With r2SCAN, we obtain for a freestanding sheet of MoW3S4Te4 a formation enthalpy of -0.44 eV atom⁻¹.
With PBEsol, we obtain for Pb2Ge2Se2STe3 (space group Cm) (remark: doubtful: it includes the strain energy of another functional's geometry) a formation enthalpy of -0.15 eV atom⁻¹.
Calculations on Al6SiGe (space group P-6m2, hexagonal) with PBE+D3(BJ) yield a formation enthalpy of 0.10 eV atom⁻¹.
Calculations on Ge2Sc2S5 (space group P-3m1) with LAK (remark: doubtful: it includes the strain energy of another functional's geometry) yield a formation enthalpy of -1.19 eV atom⁻¹.
Experiment gives PdSi (Pnma) a formation enthalpy of -57.7 kJ/mol (298 K). Calculations on MnP-type palladium monosilicide (space group Pnma, orthorhombic) with PBE yield a formation enthalpy of -0.53 eV atom⁻¹.
Calculations on BaSrLaRuO6 (space group R3, rhombohedral) with LDA (remark: doubtful: it includes the strain energy of another functional's geometry) yield a formation enthalpy of -2.69 eV atom⁻¹.
With r2SCAN+D3(BJ), we obtain for Ga2AlSbAs2 (space group I-4m2, tetragonal) (remark: doubtful: it includes the strain energy of another functional's geometry) a formation enthalpy of -0.39 eV atom⁻¹.
With MACE-MPA-0 (machine-learned potential), we obtain for the Ti-W compound TiW4 (space group C2/m, monoclinic) a formation enthalpy of -0.08 eV atom⁻¹.
Calculations on SnGe2Te3 (space group Cm, monoclinic) with PBE yield a formation enthalpy of -0.14 eV atom⁻¹.
Experiment gives CuSbS2 (Pnma) a formation enthalpy of -126.9 kJ/mol (powder, 298 K, EMF with a Cu+ solid electrolyte). Calculations on CuSbS2 (space group Pnma) with PBEsol yield a formation enthalpy of -0.29 eV atom⁻¹.
Calculations on a freestanding sheet of tungsten molybdenum telluride WMoTe4 (space group Pmn2_1, orthorhombic) (1-layer slab) with PET-OMAD-S (machine-learned potential) (remark: doubtful: it includes the strain energy of another functional's geometry) yield a formation enthalpy of -0.14 eV atom⁻¹.
With PBE, we obtain for the platinum palladium silicide PtPdSi (space group Amm2, orthorhombic) a formation enthalpy of -0.62 eV atom⁻¹.
With PBEsol, we obtain for Si3GeO8 (space group C2, monoclinic) a formation enthalpy of -2.55 eV atom⁻¹.
Calculations on a sheet of CrWMo2As4I4 with revPBE (remark: doubtful: it includes the strain energy of another functional's geometry) yield a formation enthalpy of 0.20 eV atom⁻¹.
Calculations on In2PAs (space group I-42d, tetragonal) with PET-OMat-S (machine-learned potential) yield a formation enthalpy of -0.23 eV atom⁻¹.
Calculations on the sodium zinc telluride Na2Zn3Te4 (space group P-43m, cubic) with SevenNet-0 (machine-learned potential) yield a formation enthalpy of -0.54 eV atom⁻¹.